As measured, GaP (P63mc) has a band gap of 2.19 eV (nanostructure, film, 10 K, photoluminescence excitation). At the HSE06 level, substitutional Ti on the Ga site in wurtzite GaP (P6_3mc, no. 186) (1 of 18 replaced) (remark: doubtful) shows a calculated widest gap near the Fermi level of 0.839 eV.
According to DD-r2SCANH, substitutional N on the O site (site 1 of 3) in Cd2Mn3O8 (C2/m, no. 12) (1 of 16 replaced) (remark: not the ground state; doubtful) has a calculated widest gap near the Fermi level of 1.351 eV, a calculated gap between filled and empty levels of 1.351 eV, a net spin moment of the cell of 17 μB and a largest spin moment on one atom of 2.992 μB.
In the lab, AgGaS2 (I-42d) shows a band gap of 2.73 eV. According to HSE06, chalcopyrite AgGaS2 (I-42d, no. 122) has a calculated widest gap near the Fermi level of 2.253 eV and a calculated gap between filled and empty levels of 2.253 eV.
At the HSE06 level, Sr substituting for Ba in BaCuP2O7 (P-1) (1 in 4) (remark: doubtful) shows a calculated widest gap near the Fermi level of 3.977 eV.
According to vdW-DF2, a neutral Cr antisite on the In site in a sheet of InCrS3 (supercell size: 20 atoms) has a calculated widest gap near the Fermi level of 0.549 eV and a calculated gap between filled and empty levels of 0.549 eV.
According to HSE06, a neutral O interstitial in Mg2HgZn2Se5 (Cm) (30-atom cell) has a calculated widest gap near the Fermi level of 1.553 eV and a calculated gap between filled and empty levels of 1.553 eV.
In experiments on undoped ZnSnP2 (chalcopyrite, I-42d), the band gap is 1.45 eV. At the HSE06 level, substitutional F on the P site in ordered chalcopyrite ZnSnP2 (1 of 16 replaced) shows a calculated widest gap near the Fermi level of 1.248 eV and a calculated gap between filled and empty levels of 1.248 eV.
According to LDA, MgGeSn2O6 (R3, no. 146) has a calculated widest gap near the Fermi level of 1.980 eV and a calculated gap between filled and empty levels of 1.980 eV.